- inverse perovskite Ti$_{3}$InC: MACE-MPA-0 (machine-learned potential) (remark: without LO-TO splitting) highest Γ-point phonon frequency 391 cm^-1
- niobium iron antimonide half-Heusler: MACE-MPA-0+D3(BJ) (machine-learned potential) (remark: without LO-TO splitting) highest Γ-point phonon frequency 237 cm^-1
- FePtNi2 (P3m1): MACE-MPA-0 (machine-learned potential) (remark: without LO-TO splitting) highest Γ-point phonon frequency 262 cm^-1
- HgZnSe2 (P3m1): DFT-PBEsol (remark: without LO-TO splitting) highest Γ-point phonon frequency 207 cm^-1
- Ag$_{3}$SbO$_{3}$ (R3c, #161): MACE-MPA-0 (machine-learned potential) (remark: without LO-TO splitting) highest Γ-point phonon frequency 546 cm^-1
- B3 beryllium selenide: DFT-PBE (remark: without LO-TO splitting) highest Γ-point phonon frequency 495 cm^-1; vs measured: BeSe (F-43m): highest zone-centre phonon = 501 cm⁻¹ (film, Raman scattering)
- ZrMoS$_{4}$ (P-6m2, #187): GFN1-xTB (tight binding) (remark: doubtful: it relaxed to a cell whose proportions differ from the given one's by over 8%; without LO-TO splitting) highest Γ-point phonon frequency 366 cm^-1
- In$_{2}$GaP$_{2}$As (P-3m1, #164): PET-MAD-S 1.6 (machine-learned potential) (remark: without LO-TO splitting) highest Γ-point phonon frequency 253 cm^-1
- gallium nitride (GaN), (0001) in-plane biaxial strain of +1.5%, no out-of-plane cell relaxation: vdW-DF2 (remark: without LO-TO splitting) highest Γ-point phonon frequency 601 cm^-1; vs measured: unstrained GaN (P63mc): highest zone-centre phonon = 692 cm⁻¹ (300 K, inelastic x-ray scattering)
- SiO2 (P6522): DFT-PBEsol (remark: without LO-TO splitting) highest Γ-point phonon frequency 1239 cm^-1; vs measured: SiO2 (rutile (stishovite), P42/mnm): highest zone-centre phonon = 967 cm⁻¹ (Raman scattering)
- SnBi (I-4m2, #119), (100) in-plane biaxial strain of +3.6%, no out-of-plane cell relaxation: PET-OMat-S (machine-learned potential) (remark: without LO-TO splitting) highest Γ-point phonon frequency 56 cm^-1
- ZnTe (F-43m): CHGNet 0.3.0 (machine-learned potential) (remark: without LO-TO splitting) highest Γ-point phonon frequency 156 cm^-1; vs measured: highest zone-centre phonon = 177 cm⁻¹ (zinc blende, single crystal, 300 K, off-resonance Raman)
- AgGaSeTe (Cc, #9): MACE-MPA-0 (machine-learned potential) (remark: without LO-TO splitting) highest Γ-point phonon frequency 207 cm^-1
- tetragonal barium titanate, (100) in-plane biaxial strain of +3%: DFT-PBEsol (remark: without LO-TO splitting) highest Γ-point phonon frequency 572 cm^-1; vs measured: unstrained BaTiO3 (tetragonal perovskite, P4mm): highest zone-centre phonon = 520 cm⁻¹ (powder, 300 K, Raman spectroscopy)
- Si3GeSn2 (Imm2): MACE-MPA-0 (machine-learned potential) (remark: without LO-TO splitting) highest Γ-point phonon frequency 382 cm^-1
- Ca$_{2}$AuAlO$_{4}$ (P4/mmm, #123): MACE-MPA-0 (machine-learned potential) (remark: without LO-TO splitting) highest Γ-point phonon frequency 687 cm^-1
- ordered In$_{0.75}$Ga$_{0.125}$Al$_{0.125}$N (P3m1, #156): PET-OMat-S (machine-learned potential) (remark: without LO-TO splitting) highest Γ-point phonon frequency 645 cm^-1
- ScSb$_{3}$SeTe$_{5}$ (Cm, #8): MACE-MPA-0+D3(BJ) (machine-learned potential) (remark: doubtful: it relaxed to a cell whose proportions differ from the given one's by over 8%; without LO-TO splitting) highest Γ-point phonon frequency 191 cm^-1
- Sr$_{2}$NiWS$_{6}$ (Fm-3m, #225): PET-OMat-S (machine-learned potential) (remark: without LO-TO splitting) highest Γ-point phonon frequency 431 cm^-1
- In4SbAs3 (P-43m): PET-OMAD-S (machine-learned potential) (remark: without LO-TO splitting) highest Γ-point phonon frequency 204 cm^-1
- PbCaO$_{2}$ (Pmma, #51): DFT-PBE (remark: without LO-TO splitting) highest Γ-point phonon frequency 306 cm^-1
- Au2Pb (Fd-3m), +1.2% biaxial strain in the (110) plane: SevenNet-0 (machine-learned potential) (remark: without LO-TO splitting) highest Γ-point phonon frequency 146 cm^-1
- CGeSi$_{10}$ (Cm, #8): PET-OMat-S (machine-learned potential) (remark: without LO-TO splitting) highest Γ-point phonon frequency 623 cm^-1
- ordered Cd$_{0.5}$Hg$_{0.5}$S (P3m1, #156), (0001) in-plane biaxial strain of +1.5%: DFT-PBE (remark: without LO-TO splitting) highest Γ-point phonon frequency 269 cm^-1